First-principles data

When AlB2-type chromium diboride is calculated with GGA-PBEsol, the mean atomic volume is 7 Å³/atom. In the lab, it shows a volume of 7.82 Å³/atom (diffraction).

We ran LAK on Cs2MgGe3Se8 (#19) and found that its ΔHf is -0.8 eV atom⁻¹.

When EuRu4Sb12 (Im-3) is calculated with PBE+D3, the ΔHf is -0.3 eV atom⁻¹.

We ran RPBE on half-Heusler niobium iron antimonide and found that its elastic tensor component C33 is 296 GPa, its elastic tensor component C44 is 63.2 GPa and its elastic tensor component C66 is 63.2 GPa.

We ran vdW-DF3-opt2 on NaCl-type indium(II) telluride (remark: without LO-TO splitting) and found that its top zone-centre optical mode is 86 1/cm.

When aluminium nitride (AlN) is calculated with revTPSS, the elastic tensor component C33 is 358 GPa, the elastic tensor component C44 is 111 GPa and the elastic tensor component C66 is 122 GPa. As measured, it has a C33 of 395 GPa (wurtzite), a C44 of 120 GPa (wurtzite, 300 K) and a C66 of 135 GPa (wurtzite, 300 K, from (C11-C12)/2).

When tetragonal TlS (I4/mcm) is calculated with optB88-vdW, the mean atomic volume is 27 Å³/atom. Experiment gives it a volume of 25.76 Å³/atom (diffraction).

When tetraindium triselenide (In4Se3) (#58) is calculated with BLYP (remark: it relaxed far from the starting structure), the a is 13.039 Å, the b is 17.144 Å and the unit-cell edge length c is 4.245 Å. In the lab, it shows a = 15.297, b = 12.308, c = 4.081 Å (orthorhombic layered, X-ray diffraction, on the paper's own axes).

We ran GGA-PBEsol on half-Heusler titanium cobalt antimonide (#216) and found that its K0 is 157 GPa.

We ran r²SCANh on Cs4Ge(P2Se6)2 (#29) and found that its calculated smallest direct gap is 2.39 eV.

When hexagonal YAlO3 (P63/mmc) is calculated with r²SCAN+D4, the calculated smallest direct gap is 4.75 eV.

When gamma-CuBr (F-43m) is calculated with vdW-DF-cx, the isotropic shear modulus is 10.5 GPa, the polycrystalline Young's modulus E is 29.4 GPa, the Poisson's ratio of a randomly oriented polycrystal is 0.405, the elastic tensor component C11 is 58.6 GPa, the elastic tensor component C12 is 47.8 GPa and the elastic tensor component C13 is 47.8 GPa. In experiments on it, the C11 is 43.5 GPa and the C12 is 34.9 GPa.

When lithium trivanadate (LiV3O8) (#11) is calculated with SCAN, the ΔHf is -2.5 eV atom⁻¹.

We ran SCAN on Cs2Hg6S7 (#102) and found that its ΔHf is -0.5 eV atom⁻¹.

When palladosilicide (dipalladium silicide) is calculated with BEEF-vdW, the ΔHf is -0.6 eV atom⁻¹. When Pd2Si (P-62m) is measured, the formation enthalpy is -240 kJ/mol (298 K).

When BaCuB2O5 (#5) is calculated with r²SCAN, with HSE06's ε∞, the static dielectric constant is 8. In the lab, it shows a static permittivity of 7.3 (ceramic, microwave frequency).